Sc2Te2Se in Cc, no. 9, applied [010]–[001] shear of +1.5% by evGW0@r2SCAN -> calculated band gap 1.68 eV
RuPt2NiAl4 in Cmmm, no. 65 by DFT-HSE06 -> calculated band gap 0.00 eV
ordered Mg0.4Cd0.6Te in I-4m2, no. 119, uniaxially strained by +1.6% along [100] by TASK -> calculated band gap 2.61 eV [measured: Mg0.4Cd0.6Te (alloy, F-43m): band gap 2.35 eV (film, 5 K)]
scandium tantalate in P2_1/c, no. 14 by DFT-r2SCAN -> calculated band gap 3.16 eV
PbHgTeSe in Cm, no. 8 by PBEsol+U -> calculated band gap 0.74 eV
GeBi4STe6 in P-3m1, no. 164 by DD-r2SCANH+SOC (remark: doubtful: the gap is so narrow that the bands may be crossed or inverted) -> calculated band gap 0.06 eV
KBaOH in P4/nmm, no. 129 by DFT (LDA) -> calculated band gap 0.91 eV
Hf2TiSSe5 in Cm, no. 8, external pressure of 6 GPa by r2SCAN+D3(BJ)-ATM -> calculated band gap 0.00 eV
La2PtPdP2 in P-6m2, no. 187 by DFT-HSE06 -> calculated band gap 0.00 eV
ordered AlP0.25As0.75 in P-4m2, no. 115, +1% biaxial strain parallel to (001) by PBE0 -> calculated band gap 2.81 eV
ordered Mg0.5Cd0.5O in R-3m, no. 166 by DFT-r2SCAN -> calculated band gap 1.99 eV
SrCaIr2Fe2Si4 in C222, on the lattice of SrCaIr2Fe2Ge4 by DFT-PBEsol -> calculated band gap 0.00 eV
Sr3Sc2O6 in I4/mmm, no. 139, +2.4% (001) biaxial strain, out-of-plane dimension fixed by DFT-HSE06 -> calculated band gap 4.05 eV
AsSeCl in P3m1, no. 156, external pressure of 4 GPa by HSE06+D3 -> calculated band gap 1.52 eV
BaSeSO6 in R3, no. 146, -0.8% biaxial strain parallel to (0001) by HSE06+D3 -> calculated band gap 5.49 eV
NbNi2Al3 in P4/mmm, no. 123 by DFT-HSE06 -> calculated band gap 0.00 eV